First-principles data

1. orthorhombic germanium monotelluride (GeTe) (Pnma): rVV10 bulk elastic modulus 28 GPa; vs experimental value: GeTe (R3m): bulk modulus 49.9 GPa
2. trigonal InBi2N3 (P-3m1): PET-OMat-S (machine-learned potential) bulk elastic modulus 137 GPa
3. orthorhombic AlCuAg (Imm2): MACE-MPA-0 (machine-learned potential) bulk elastic modulus 98 GPa
4. monoclinic AlYSc2N4 (Cm): PET-OMat-S (machine-learned potential) bulk elastic modulus 167 GPa
5. cubic dimagnesium stannide: r2SCAN meta-GGA bulk elastic modulus 46 GPa; vs experimental value: bulk modulus 41.3 GPa (single crystal, from measured single-crystal elastic constants)
6. palladium (Pd): DFT (PBEsol) bulk elastic modulus 206 GPa; vs experimental value: bulk modulus 193.06 GPa (cubic, 298 K)
7. orthorhombic carborundum (SiC) (I212121): GFN1-xTB (tight binding) bulk elastic modulus 198 GPa; vs experimental value: SiC (cubic, F-43m): bulk modulus 225 GPa
8. rhombohedral Al7Zn (R-3m): PET-MAD-S 1.6 (machine-learned potential) bulk elastic modulus 84 GPa
9. rock-salt InN (Fm-3m): DFT (PBEsol) bulk elastic modulus 179 GPa; vs experimental value: bulk modulus 163 GPa (rock-salt, high-pressure phase, zero-pressure value, energy-dispersive XRD)
10. wurtzite BeS (P63mc): PET-MAD-S 1.6 (machine-learned potential) bulk elastic modulus 96 GPa; vs experimental value: BeS (F-43m): bulk modulus 105 GPa
11. orthorhombic titanium orthosilicate (TiSiO4) (Cmmm): LDA+U bulk elastic modulus 269 GPa
12. rhombohedral SnSi13 (R3), in the unit cell of GeSi13: r2SCAN meta-GGA bulk elastic modulus 105 GPa
13. tetragonal MgHg2SeTe2 (I-4m2): SevenNet-l3i5 (machine-learned potential) bulk elastic modulus 36 GPa
14. cubic PbTiO3 (Pm-3m): r2SCAN meta-GGA bulk elastic modulus 192 GPa; vs experimental value: PbTiO3 (tetragonal perovskite, P4mm): bulk modulus 85.7 GPa (X-ray diffraction)
15. tetragonal SnTiS4 (I-4): DFT (PBEsol) bulk elastic modulus 18 GPa
16. trigonal AlGaInP3 (P3m1): DFT (PBE) bulk elastic modulus 72 GPa